Simulation summary

When Si2CO6 (C2) (-2.4% uniaxial strain along [010]) is calculated with PBE+D3, the computed band gap is 6.6 eV.
We ran GW (G0W0@PBE) on half-Heusler FeTaSb ((001) biaxial strain, ε_∥ = +1%, ε_⊥ = 0) and found that its computed band gap is 0.5 eV. In experiments on unstrained FeTaSb (F-43m), the band gap is 0.53 eV (room-temperature FTIR reflectance).
We ran PBE on a sheet of ZrHfSe4 (uniaxial strain of +3% parallel to the shortest primitive vector) and found that its computed band gap is 0.5 eV.
We ran GW (G0W0@PBE) on α-quartz SiO2 (P3221) (+2% biaxial strain in the (0001) plane) and found that its computed band gap is 8.7 eV. Experiment gives unstrained SiO2 (quartz, P3121) a band gap of 9.0 eV (approximate).
We ran LDA on Ti2SrPbO6 (P4/mmm) and found that its computed band gap is 1.8 eV. As measured, Pb0.5Sr0.5TiO3 (alloy) has an optical gap of 3.55 eV (film).
When Janus SnSSe is calculated with r2SCAN, the computed band gap is 1.0 eV. Experiment gives SnSSe (alloy, P-3m1) a band gap of 1.59 eV (nanostructure, diffuse reflectance).
We ran HSE06 on TiGeO4 (P-421m) and found that its computed band gap is 3.2 eV.
We ran r2SCAN on Pb8SeTe7 (C2/m) and found that its computed band gap is 1.1 eV.
When Cu2La (P6/mmm) (at a pressure of 4.5 GPa) is calculated with PBEsol, the computed band gap is 0.0 eV.
We ran PBE+D3 on ZnCdCs6Br10 (I-42m) and found that its computed band gap is 3.3 eV.
We ran LDA (VWN) on a sheet of ReMoS4 (+4% in-plane biaxial strain) and found that its computed band gap is 0.0 eV.
When FeZnSSe (Cm) (+0.8% biaxial strain in the (001) plane) is calculated with vdW-DF-cx, the computed band gap is 0.0 eV.
We ran PBE on Hf2CN (P4/mmm) ((100) plane strained biaxially by +2%) and found that its computed band gap is 0.0 eV.
We ran TPSS on ZrHfO4 (Pmmn) ((001) plane strained biaxially by +2.4%) and found that its computed band gap is 4.0 eV.
We ran LDA on TiNi2Co2Ge (P3m1) (at a pressure of 5 GPa) and found that its computed band gap is 0.0 eV.
We ran LDA on WTeO6 (Pmmn) and found that its computed band gap is 0.0 eV.